NbS2H (R3m, no. 160)
functional: SevenNet-0+D3(BJ) (machine-learned potential)
atomic volume: 15.7 Å³ per atom

V3Mo3RhGa (R-3), 2 + 2 superlattice
functional: DFT (PBEsol)
atomic volume: 14.1 Å³ per atom

MgCaPN3 (Cm, no. 8), m/n superlattice, m = 2, n = 2
functional: DFT (r2SCAN)
atomic volume: 12.3 Å³ per atom

SrMgPF (P4/nmm)
functional: WC
atomic volume: 19.4 Å³ per atom

TaZrSiGe3 (Pmm2, no. 25), m/n superlattice, m = 1, n = 1
functional: hybrid DFT (HSE06)
atomic volume: 16.6 Å³ per atom

RhV (Cmmm, no. 65)
functional: DFT (r2SCAN)
atomic volume: 13.4 Å³ per atom
lab value: RhV (P4/mmm): volume 13.58 Å³/atom (diffraction)